| Compound | Symmetry | Case | Functional | Atomic volume [Å^3/atom] | expt. |
|---|---|---|---|---|---|
| rhombohedral AlGaNP | R3m | at 6 GPa | MACE-MPA-0 (machine-learned potential) | 14.9 | - |
| hexagonal LaPdSi | P6_3/mmc | - | LAK | 23.4 | - |
| Ni2Ag3 | R-3m | - | PBEsol | 14.2 | - |
| chalcopyrite ZnGeAs2 | I-42d | - | r2SCAN | 22.5 | volume 22.40 Å³/atom (diffraction) |
| tetragonal F2MgSSr | P4mm | - | MS2 | 17.5 | - |
| monoclinic AsBa4BrSe2 | P2/m | - | r2SCAN | 37.5 | - |
| half-Heusler AuBiCa | - | - | r²SCAN+D3(BJ)-ATM | 27.0 | volume 26.80 Å³/atom (diffraction) |
| orthorhombic CaO3Sn | Cmcm | - | PBEsol | 12.1 | CaO3Sn (Pm-3m): volume 10.97 Å³/atom (diffraction) |